Calculated properties

At the DFT (LDA) level, Co (Fd3̄m, cubic) shows a theoretical electronic band gap of 0.00 eV. Experiment gives Co (P63/mmc) a band gap of 0 eV (a metal, no gap).
At the HSE06@PBE level, NaTaO3 (R3c) shows a theoretical electronic band gap of 4.57 eV. As measured, NaTaO3 (perovskite, Pnma) has a band gap of 4.0 eV (powder, solid-state synthesis at 850 °C).
At the DFT (r2SCAN) level, TiSiO₄(100) (Cmmm, orthorhombic) (15.7-Å-thick slab) shows a theoretical electronic band gap of 1.33 eV.
At the PBE0@PBE level, zinc-blende ZnSe (F4̄3m, cubic) shows a theoretical electronic band gap of 2.92 eV. As measured, it has a band gap of 2.67 eV (zincblende).
At the HSE03 level, MoSSe (P-3m1) shows a theoretical electronic band gap of 0.93 eV. Experimentally, MoSSe (P3m1) has an optical gap of 1.78 eV (film, 1 layer, 0 K, photoluminescence of the neutral exciton).
According to HSE06@PBE, an atomically thin sheet of SnSSe (P3m1, trigonal) (2 monolayers) has a theoretical electronic band gap of 1.42 eV. Measurements on SnSSe (alloy, P-3m1) find a band gap of 1.59 eV (nanostructure, diffuse reflectance).
According to DFT (r2SCAN), ScIn₂AlN₄(010) (Cm, monoclinic) (8.5-Å-thick slab) has a theoretical electronic band gap of 1.48 eV.
At the HSE06@PBE level, the (11-20) surface of GaAlN2 (P3m1) (7.9 Å film) shows a theoretical electronic band gap of 3.28 eV.
At the HSE06@PBE level, CaMgGe₄O₁₀ (P1, triclinic) shows a theoretical electronic band gap of 4.46 eV.
At the r2SCAN0+D4 level, MgCdZn₂O₄ (Amm2, orthorhombic) shows a theoretical electronic band gap of 3.20 eV.
At the DFT-PBEsol level, K₅Ba₂Sb₃ (I4/mmm, tetragonal) shows a theoretical electronic band gap of 0.57 eV.
At the HSE06@PBE level, In₂GaAlN₄(112̄0) (P3m1, trigonal) (6.7-Å-thick slab) shows a theoretical electronic band gap of 1.88 eV.
At the optB88-vdW level, LaSbTe(101) (P4/nmm, tetragonal) (7.9-Å-thick slab) shows a theoretical electronic band gap of 0.30 eV.
According to HSE06@PBE, AgBaF₃ (Pm3̄m, cubic) has a theoretical electronic band gap of 2.03 eV.
At the DFT (LDA) level, In₃As₂Sb (P3m1, trigonal) shows a theoretical electronic band gap of 0.00 eV.
At the DFT-PBE level, a (110) film of CoFe (about 12 Å thick, with Ru for the outermost Fe) shows a theoretical electronic band gap of 0.00 eV.
According to vdW-DF-C09, InSbSeTe₂ (R3m, rhombohedral) (remark: doubtful: so small a gap may close between the k-points) has a theoretical electronic band gap of 0.03 eV.
At the DFT-PBE level, InBAsBi(112̄0) (R3m, rhombohedral) (6.2-Å-thick slab) shows a theoretical electronic band gap of 0.00 eV.
According to DFT (r2SCAN), the (100) surface of Ga5PAs2Sb2 (Imm2) (6.3 Å film) has a theoretical electronic band gap of 0.54 eV.
According to LDA (VWN), PtNi₃ (Cmmm, orthorhombic) has a theoretical electronic band gap of 0.00 eV.
At the PBE+D3(BJ) level, zinc-blende SnC(110) (H-capped slab of thickness 3.6 Å) shows a theoretical electronic band gap of 3.04 eV.
At the DFT-PBE level, W₃MoSeS₅Te₂ (Pm, monoclinic) shows a theoretical electronic band gap of 0.71 eV.
According to DFT (LDA), high-pressure rhombohedral KO₃Cl has a theoretical electronic band gap of 5.09 eV. As measured, KO3Cl (P21/m) has a band gap of 8.0 eV (reflection and photoemission yield spectra).
At the PBE0 level, HfGeTiSiO₈ (I4̄m2, tetragonal) shows a theoretical electronic band gap of 3.46 eV.